Calculated properties

We ran r2SCAN on antiperovskite AlNTi3 and found that its a-axis length is 4.117 Å, its density ρ is 4.394 g/cc, its average nearest-neighbor distance is 2.229 Å, its minimum distance from N to its nearest neighbors is 2.058 Å and its longest N–neighbour distance in the first coordination sphere is 2.058 Å. Measurements on it find a = 4.112 Å (cubic).

We ran PBEsol on NaN3 in C2/m (remark: doubtful) and found that its a-axis length is 6.239 Å and its c lattice constant is 5.346 Å. In the lab, it shows a = 6.211, b = 3.658, c = 5.323 Å (on the paper's own axes).

We ran HSE06 on NbSe4Y in I4_1/a, tetragonal and found that its a-axis length is 6.557 Å, its c lattice constant is 14.62 Å, its density ρ is 5.259 g/cc, its average nearest-neighbor distance is 2.498 Å, its minimum distance from Nb to its nearest neighbors is 2.408 Å and its longest Nb–neighbour distance in the first coordination sphere is 2.408 Å.

We ran r2SCAN on C6Hf5V in C2/m, monoclinic and found that its a-axis length is 5.586 Å, its b is 9.679 Å, its c lattice constant is 5.587 Å, its density ρ is 11.84 g/cc, its average nearest-neighbor distance is 2.247 Å and its β (conventional cell) is 109.5 degrees.

We ran r2SCAN on As4Ga4In3Sb3 in R3m, rhombohedral (4.5 GPa) and found that its a-axis length is 4.183 Å, its c lattice constant is 72.13 Å, its density ρ is 5.871 g/cc, its average nearest-neighbor distance is 2.515 Å, its minimum distance from In to its nearest neighbors is 2.572 Å and its longest In–neighbour distance in the first coordination sphere is 2.771 Å.

We ran r2SCAN on BaPdSr3 in I4mm, tetragonal and found that its a-axis length is 6.147 Å, its c lattice constant is 12.69 Å, its density ρ is 3.510 g/cc and its average nearest-neighbor distance is 3.042 Å.

We ran r2SCAN on CaNaSnTl in F-43m, cubic and found that its a-axis length is 7.623 Å, its density ρ is 5.791 g/cc and its average nearest-neighbor distance is 3.301 Å.

When SrAs2Se3S in P1 (P1 order with 36% unlike pairs) is calculated with r2SCAN, the a-axis length is 5.941 Å, the b is 6.049 Å, the c lattice constant is 6.211 Å, the density ρ is 4.109 g/cc and the average nearest-neighbor distance is 2.424 Å.

When Cl3CsV in P6_3/mmc, hexagonal ((0001) plane strained biaxially by +1.5%) is calculated with r2SCAN (remark: doubtful: the run may have ended in a false, metastable or unconverged electronic or spin state), the a-axis length is 7.449 Å, the c lattice constant is 5.744 Å, the density ρ is 3.491 g/cc, the average nearest-neighbor distance is 2.707 Å, the minimum distance from Cl to its nearest neighbors is 2.464 Å and the longest Cl–neighbour distance in the first coordination sphere is 2.464 Å. In the lab, unstrained Cl3CsV (hexagonal, CsNiCl3 type, P63/mmc) shows a = 7.23, c = 6.03 Å.

We ran r2SCAN on KRbCd2Ir2Cl12 in C2 (+2% uniaxial strain along [100]) and found that its a-axis length is 15.82 Å, its b is 11.31 Å, its c lattice constant is 6.510 Å, its density ρ is 3.654 g/cc, its average nearest-neighbor distance is 2.485 Å and its minimum distance from Rb to its nearest neighbors is 3.226 Å.

We ran r2SCAN on MoO6W in P4mm, tetragonal and found that its a-axis length is 5.296 Å, its c lattice constant is 4.013 Å, its density ρ is 5.545 g/cc and its average nearest-neighbor distance is 1.811 Å.

We ran PBEsol on Sr3Zn2Sn2 in Immm and found that its a-axis length is 4.563 Å, its b is 4.814 Å, its c lattice constant is 19.13 Å, its density ρ is 4.986 g/cc and its average nearest-neighbor distance is 2.911 Å.

We ran r2SCAN+rVV10 on Mo2SSe2Te in P3m1 (+1% biaxial strain in the (0001) plane) and found that its a-axis length is 3.362 Å, its c lattice constant is 13.12 Å, its density ρ is 6.590 g/cc, its average nearest-neighbor distance is 2.534 Å, its minimum distance from Se to its nearest neighbors is 2.531 Å and its longest Se–neighbour distance in the first coordination sphere is 2.552 Å.

When S3SeSn2 in P-1, triclinic is calculated with r2SCAN+D3(BJ), the a-axis length is 6.480 Å, the b is 7.398 Å, the c lattice constant is 7.399 Å, the density ρ is 4.731 g/cc, the average nearest-neighbor distance is 2.591 Å and the minimum distance from Se to its nearest neighbors is 2.683 Å.

We ran HSE06 on BaMgOSb2Sr2 in I4mm, tetragonal and found that its a-axis length is 4.973 Å, its c lattice constant is 17.08 Å, its density ρ is 4.690 g/cc and its average nearest-neighbor distance is 2.709 Å.

We ran r2SCAN on Ba3ZrTi2O9 in Pmm2 (at 3 GPa) and found that its a-axis length is 4.056 Å, its b is 12.04 Å, its c lattice constant is 4.117 Å, its density ρ is 6.134 g/cc, its average nearest-neighbor distance is 2.119 Å and its minimum distance from Zr to its nearest neighbors is 2.028 Å.